First-principles data

When Ga1 Hg1 In1 Te4 (I-4, no. 82) is calculated with DFT-r2SCAN, the isotropic aggregate V_S is 1.580 km s⁻¹ and the elastic-constant Debye temperature T_D is 161.5 K. When bismuth selenoiodide (Pnma, no. 62) is calculated with DFT-PBE, the lattice parameter along the a axis is 8.821 Å, the lattice parameter b is 4.254 Å and the c-axis length is 12.08 Å. In the lab, it shows a = 8.697, b = 4.221, c = 10.574 Å (293 K, diffraction, on the paper's own axes). We ran SevenNet-l3i5 (machine-learned potential) on a neutral O interstitial in HfTiSe4 (P-3m1) (24-atom cell, from the pure elements) (remark: doubtful: it includes the strain energy of another functional's geometry) and found that its formation energy is -1.48 eV. When the (10-10) surface of wurtzite AlAs (P63mc) (3.5 Å film) is calculated with DFT-HSE06, the CBM depth below vacuum is 2.83 eV. Measurements on AlAs (F-43m) find an electron affinity of 3.5 eV (approximate value).